Crystal  Symmetry  Case  experiment  Functional  Volume [Å³/atom]
LaCu2GeSi  I4mm, #107  -  -  PET-OMat-S (machine-learned potential)  17.7
TaNbGe3As  Cm, #8  -  -  SOGGA  17.1
ReRh2Al3  P4/mmm, #123  -  -  DFT (r2SCAN)  13.5
Ba3In2Zn  P4/mmm  -  -  DFT-PBEsol  34.8
MgZn3Se2Te2  P3m1, #156  under 4 GPa  -  hybrid DFT (HSE06)  25.2
MgAgZn2  I4/mmm, #139  -  -  PET-MAD-S 1.6 (machine-learned potential)  16.0
Zr4Ta3TiGe4  I-42m, #121  -  -  r2SCAN+SOC  18.5
SrTiSi2O7  Cmcm  -0.75% uniaxial strain along [001]  -  DFT (r2SCAN)  12.4
Pd2Ni3In3  P-62m, #189  -  -  DFT-PBEsol  15.8
BeZn3STe3  R3m, #160  -  -  HISS  24.6
MgYTeSe  Cm, #8  -  -  MACE-MPA-0 (machine-learned potential)  25.4
Cu2CdGeS2Se2  Fmm2, #42  -  -  rev-vdW-DF2  22.1
SnHg4Se4Te  I-4m2, #119  -  -  MACE-MPA-0 (machine-learned potential)  33.9
MgAgCu2  I4/mmm  -  -  HISS+SOC  15.0
diamond cubic Sn  -  (110) biaxial strain, ε = -1%  unstrained Sn (Fd-3m): volume = 34.19 Å³/atom (diffraction)  PET-OMat-S (machine-learned potential)  36.4
InAl2As3  Imm2, #44  under 4 GPa  -  PET-OMat-S+D3(BJ) (machine-learned potential)  23.2
4H-ZnS  P63mc  +1% uniaxial strain along [11-20]  unstrained ZnS (4-layer polytype, P63mc): volume = 19.81 Å³/atom (diffraction)  DFT (LDA)  18.8
Ir2AgZn4  Cmmm, #65  -  -  DFT (r2SCAN)  15.3
Ni2GeO4  Fd-3m, #227  -  -  DFT (r2SCAN)  9.9
NbAsP  C2/m, #12  -  -  DFT (LDA)  16.5
α-BeO  -  (11-20) biaxial strain, ε = +0.75%  unstrained BeO (P63mc): volume = 6.90 Å³/atom (diffraction)  DFT (r2SCAN)  7.0
MgZn3Zr4Rh4  I4mm, #107  under uniaxial strain of -2.4% in the [001] direction  -  hybrid DFT (HSE06)  16.5
NbMo2  Cmcm, #63  -  -  DFT (r2SCAN)  16.4
HgZn3Se2Te2  P3m1, #156  -  -  PET-MAD-S 1.6 (machine-learned potential)  27.2